Calculations on Cs2TeBr3I3 (R3m) with SevenNet-l3i5 (machine-learned potential) yield a mean atomic volume of 46.0 Å^3/atom.
Calculations on a sheet of SnPt3S2Se6 (-1.6% uniaxial strain along a shortest lattice vector) with PBE yield a unit cell dimension a of 3.668 Å, a unit cell dimension b of 12.93 Å, an average nearest-neighbor distance of 2.488 Å, a thickness between the outermost atoms of 3.119 Å, a minimum distance from Se to its nearest neighbors of 2.521 Å and a longest Se–X distance (X = first-shell neighbor) of 2.729 Å.
Calculations on Ni2PdPtFe2 (P2/m) (applied [001]–[010] shear of +1.5%) with PBE yield a net magnetic moment μ of 1.28 μB per atom.
With GLLB-SC, we obtain for Zn3SSe2 (Cmc21) (biaxially strained by -1.5% in the (100) plane) an electron effective mass m* of 0.15 m0.
With PET-OMat-S+D3(BJ) (machine-learned potential), we obtain for Ta2O5 (Cmmm) (uniaxial strain ∥ [001]: -1.6%) a mean atomic volume of 13.8 Å^3/atom. When unstrained Ta2O5 (Pmmm) is measured, the volume is 12.73 Å³/atom (diffraction).
With WC, we obtain for PbO-type FeTe a theoretical bandgap of 0.00 eV.
With PBEsol, we obtain for ZrSi2N4 (Cc) (remark: doubtful: it includes the strain energy of another functional's geometry) an E_form of -1.22 eV atom⁻¹.
With PBE0@PBE, we obtain for TlNaO (P63mc) (biaxially strained by +1% in the (0001) plane) a theoretical bandgap of 2.44 eV.
With GW (G₀W₀@PBE), we obtain for AlTlPAs (R3m) a theoretical bandgap of 0.66 eV.
Calculations on PdMg2 (P6222) with PBEsol yield an E_form of -0.51 eV atom⁻¹.
Calculations on AlBi2ScO6 (P-6m2) with PBE yield a mean atomic volume of 14.1 Å^3/atom.
Calculations on SrPbZrHfO6 (I-4) with HSE06@PBE yield a theoretical bandgap of 4.75 eV.
With GFN1-xTB (tight binding), we obtain for cubic GaN (pressure: 4.5 GPa) a mean atomic volume of 12.4 Å^3/atom. Measurements on GaN (P63mc) at ambient pressure find a volume of 11.52 Å³/atom (diffraction).
Calculations on AlSc2InN4 (P-4m2) with LDA yield an E_form of -1.42 eV atom⁻¹.
With PET-OMAD-S+D3(BJ) (machine-learned potential), we obtain for Hg2Cd4SeS5 (P3m1) (biaxially strained by +4.5% in the (11-20) plane) an E_strain of 26.15 meV per atom and a half-trace of the in-plane stress tensor (compression negative) of 3.886 GPa.
Calculations on Hf3Fe6Sn2C (P-3m1) with PBEsol yield a crystal density of 11.55 g/cm³, an average nearest-neighbor distance of 2.423 Å, a unit cell dimension a of 4.269 Å, a length of lattice vector c of 10.20 Å and an average Hf-site bond length (first coordination sphere) of 2.548 Å.
With PBE, we obtain for ordered OsGe0.25Si0.75 (R3) (biaxially strained by +1.5% in the (11-20) plane) a theoretical smallest direct gap of 0.474 eV.
Calculations on an atomically thin sheet of MoTe2 with r2SCAN yield an electron affinity of 3.93 eV.
With MACE-MPA-0 (machine-learned potential), we obtain for TiPbO2Te (P4/mmm) a mean atomic volume of 19.0 Å^3/atom.
Calculations on SnPdNi2 (F-43m) (constrained to the Ni2CuSn lattice) with revPBE yield a mean density of states in a window of roughly ±0.2 eV centred on EF of 0.637 states/eV per atom, a Fermi-surface average of vF of 5.290 10⁵ m/s and a largest on-site spin moment of 0.000 μ_B.
With PET-OMAD-S+D3(BJ) (machine-learned potential), we obtain for MoWS2Se2 (P-6m2) (biaxially strained by -4.5% in the (0001) plane) a mean atomic volume of 16.4 Å^3/atom.
With PBE+D3(BJ), we obtain for VSnSe4 (P-3m1) (+2% uniaxial strain along [11-20]) a net magnetic moment μ of 0.19 μB per atom.
With GFN1-xTB (tight binding), we obtain for CuAu-ordered GaP0.5As0.5 (P-4m2) (uniaxial strain ∥ [001]: +1%) a mean atomic volume of 23.3 Å^3/atom.
With PBE, we obtain for BiSn2ScO6 (Imm2) a longest O–X distance (X = first-shell neighbor) of 2.209 Å.